r2SCAN, harmonic run on YMg2In (P4/mmm) finished: lowest optical phonon at Γ (negative if imaginary) by r2SCAN = 102 cm⁻¹, highest phonon at Γ without the LO shift by r2SCAN = 236 cm⁻¹, lowest phonon among the waves that double the cell (negative if imaginary) by r2SCAN = 57 cm⁻¹, most imaginary phonon (negative, or 0 if there is none) by r2SCAN = 0 cm⁻¹, top of the phonon spectrum by r2SCAN = 258 cm⁻¹, mean phonon frequency by r2SCAN = 149 cm⁻¹
DFT-HSE06 run on Sc2Te3 (R-3c) finished: volume = 30.4 Å³/atom [measured: Sc2Te3 (Fddd): volume 29.41 Å³/atom (298 K, diffraction)]
DFT-r2SCAN run on lithium magnesium silicide (Li2Mg3Si2) (#160) finished: magnetic moment = 0.00 μB/atom
DFT-r2SCAN run on LaAg2 intermetallic (#74) finished: formation energy = -0.30 eV/atom
a learned potential (on structures that it relaxed and DFT didn't) run on RuBe3 (Pmmn), ion: Be, by: vacancy, directions: 1 finished: migration barrier for Be by vacancies along the easiest path, by a learned potential = 0.62 eV
r2SCAN+rVV10 run on InTeI (#186) finished: density-of-states mass of the electrons = 0.17 mₑ, electron mass in the lightest direction = 0.16 mₑ, electron mass in the heaviest direction = 0.25 mₑ, electrons' distance to the next band at their edge = 0.79 eV, density-of-states mass of the holes = 2.85 mₑ, hole mass in the lightest direction = 1.49 mₑ
r2SCAN+rVV10 run on CuHg2 intermetallic (#123) finished: magnetic moment = 0.00 μB/atom
DFT-r2SCAN run on SrZn5 intermetallic (#191) finished: volume = 18.2 Å³/atom [measured: SrZn5 (Pnma): volume 19.59 Å³/atom (diffraction)]
DFT-r2SCAN run on thorium iridium phosphide (ThIrP) (#109) finished: magnetic moment = 0.00 μB/atom
r2SCAN+rVV10 run on NbCeSrKO6 (#216) finished: magnetic moment = 0.00 μB/atom
DFT-HSE06 run on Tl2(C3H6)(B12H12) (#1) finished: calculated band gap = 5.51 eV
DFT-r2SCAN run on Na3BO3 (#62) finished: density = 2.57 g/cm³, cohesive energy = 4.70 eV/atom
DFT-r2SCAN run on LaNiPdAl5 intermetallic (#44) finished: resistivity at 300 K of a square wire 8 nm wide in r2SCAN = 29.7 μΩ cm
DFT-HSE06 run on Sr2TiGeO6 (P4/mmm) finished: calculated least direct gap = 4.21 eV
DFT-r2SCAN run on potassium sodium lutetium fluoride (KNaLuF5) (#20) finished: electronic permittivity = 2.07
DFT-r2SCAN run on sodium lithium palladium telluride (NaLiPdTe2) (#36) finished: volume = 25.1 Å³/atom